Calculations on a freestanding sheet of tetragonal CdTeMoO6 in P-42_1m, no. 113 (2L) with PBEsol yield an ionization energy of 7.93 eV.
With LDA, we obtain for a freestanding sheet of rhombohedral Sb2S3 in R-3m, no. 166 (1L) an ionization energy of 5.79 eV.
With HSE06@PBE, we obtain for zinc blende GaAs (110) (10.0 Å thick film) an ionization energy of 5.27 eV. As measured, it has an ionisation energy of 5.49 eV ((110) face, photothreshold).
With PBEsol, we obtain for the (11-20) surface of geikielite (MgTiO3) in R-3 (10.1 Å film) an ionization energy of 6.89 eV.
With HSE06, we obtain for a (001)-oriented film of PbSe (~9 Å thick, outermost Pb replaced by Mg) an ionization energy of 5.47 eV.
With PBEsol, we obtain for tetragonal Zn2BaAs2 (101) (7.8 Å thick film) an ionization energy of 4.49 eV.
With PBE+D3(BJ), we obtain for CuPt-ordered AlGaAs2 (11-20) (10.2 Å thick film) an ionization energy of 5.13 eV.
With r2SCAN+rVV10, we obtain for a freestanding sheet of berndtite (SnS2) in P-3m1, no. 164 (1L) an ionization energy of 7.10 eV. Experiment gives SnS2 (P-3m1) an ionisation energy of 6.44 eV (single crystal, 300 K, slight surface contamination, possible band bending, XPS).
Calculations on cubic Na2Te (111) in Fm-3m, no. 225 (12.3 Å thick film) with revPBE yield an ionization energy of 4.00 eV.
With LDA, we obtain for a freestanding sheet of monoclinic SnGeSe4 in C2/m, no. 12 (2L) an ionization energy of 5.73 eV.
With LDA, we obtain for tetragonal GeSiO4 (110) in I4_1md, no. 109 (6.5 Å thick film) an ionization energy of 8.78 eV.
Calculations on I_Se (site 1 of 3) in a sheet of Sb2Se3 (8.33% I substitution) with HSE06 (remark: doubtful) yield an ionization energy of 4.82 eV.
With PBEsol, we obtain for CuPt-ordered In2AsSb (11-20) in R3m, no. 160 (4.5 Å thick film) an ionization energy of 4.96 eV.
Calculations on a freestanding sheet of Al2SeS with PBE+D3 (remark: doubtful) yield an ionization energy of 6.01 eV.
With PBE+D3(BJ), we obtain for a freestanding sheet of monoclinic As2Se3 in C2/m, no. 12 (2L) an ionization energy of 5.12 eV.
With PBEsol, we obtain for tetragonal rutile SnO2 (110) (10.1 Å thick film) an ionization energy of 7.31 eV. Experimentally, SnO2 (P42/mnm) has an ionisation energy of 7.9 eV (valence band maximum relative to vacuum).
With rev-vdW-DF2, we obtain for a freestanding sheet of 1T-HfS2 in P-3m1, no. 164 (1L) an ionization energy of 6.66 eV.
Calculations on the (010) surface of HfZrO4 in Pc (5.0 Å film) with PBEsol yield an ionization energy of 7.26 eV.
Calculations on a (010)-oriented film of Hg2CdTe3 (approximately 14 Å thick, {110} in cubic notation, with selenium replacing the outermost tellurium) with RPBE yield an ionization energy of 5.09 eV.
With PBEsol+SOC, we obtain for the (0001) surface of α-quartz GeO2 in P3121 (5.7 Å film) an ionization energy of 8.15 eV.
Calculations on the (10-10) surface of β-Sn3N4 in P63/m (7.6 Å film) with HSE06 yield an ionization energy of 6.43 eV. Experimentally, Sn3N4 (Fd-3m) has an ionisation energy of 5.9 eV (film).
With r2SCAN, we obtain for rutile TiO2 (001) (5.9 Å thick film) an ionization energy of 7.21 eV. Experimentally, it has an ionisation energy of 7.36 eV (single crystal, (001) face, photoelectron spectroscopy).
Calculations on the (11-20) surface of CdHgTe2 in P3m1 (11.5 Å film) with rSCAN yield an ionization energy of 5.43 eV.
With optB88-vdW, we obtain for Se_Te (next to 2 Bi and 1 Sb) in a sheet of BiSbTe3 (1/12 substitution) (remark: doubtful) an ionization energy of 5.55 eV.
Calculations on a freestanding sheet of monoclinic Ge5SiAsP5 in Cm, no. 8 (3L) with HSE06@PBE (remark: doubtful) yield an ionization energy of 5.13 eV.
Calculations on rhombohedral Sc2OSeTe (11-20) in R3m, no. 160 (3.7 Å thick film) with PBE yield an ionization energy of 5.57 eV.
With r2SCAN, we obtain for a sheet of GeTiO3 in R-3 (1 layer) an ionization energy of 6.06 eV.
Calculations on the (11-20) surface of MgZnSSe in R3m (4.0 Å film) with r2SCAN yield an ionization energy of 6.34 eV.
With HSE06@PBE, we obtain for a sheet of Mo3S5Se in Cm (2 layers) (remark: doubtful) an ionization energy of 5.71 eV.
Calculations on trigonal Ca2SbCl (11-20) in P3m1, no. 156 (9.2 Å thick film) with PBE+D3 yield an ionization energy of 4.06 eV.
Calculations on the (11-20) surface of In4AlPAs4 in R3m (8.6 Å film) with PBE+D3 yield an ionization energy of 5.02 eV.
Calculations on a freestanding sheet of GaS with PBE yield an ionization energy of 6.27 eV.